DFT results

HISS run on monoclinic IrBi₂ (110) (space group C2/m), t_film = 7.8 Å finished: vacuum work function = 4.62 eV
r²SCAN run on cubic perovskite BaNbO₃ (space group Pm3̄m) finished: lattice constant a = 4.099 angstrom, density = 6.707 g/cm³, mean NN distance = 2.219 angstrom, mean interatomic distance between niobium and its 6 nearest neighbouring atoms = 2.050 angstrom [expt.: a = 4.039 Å (diffraction)]
HISS run on orthorhombic Zr₂ZnN (001) (space group Cmcm), t_film = 4.4 Å finished: density of electronic states g(E) within roughly 0.2 eV on either side of the Fermi level = 0.390 states/eV per atom
HSE06 run on hexagonal Hf₃Co₂Zn₃ (101̄0) (space group P6̄2m), t_film = 5.8 Å (remark: doubtful: it includes the strain energy of another functional's geometry) finished: E_surf = 2.23 J m-2
HSE06 run on tetragonal Zr₂Sn (101) (space group I4/mcm), t_film = 4.4 Å finished: vacuum work function = 3.86 eV
PBEsol run on ZrNi6Al (space group P4/mmm), Zn substituting for Ni (next to 4 Al and 8 Ni), 1 in 24 finished: density of electronic states g(E) within roughly 0.4 eV on either side of the Fermi level = 0.498 states/eV per atom
rev-vdW-DF2 run on orthorhombic Ba₂Pd₃Ga₄Sn (space group C222), Al_Ga center (site 1 of 3), 1 of 12 replaced (remark: doubtful: it includes the strain energy of another functional's geometry) finished: energy of substitution = -0.06 eV
SevenNet-0 (machine-learned potential) run on hexagonal Ni₃GeSi (112̄0) (space group P6̄m2), t_film = 5.7 Å finished: E_surf = 1.25 J m-2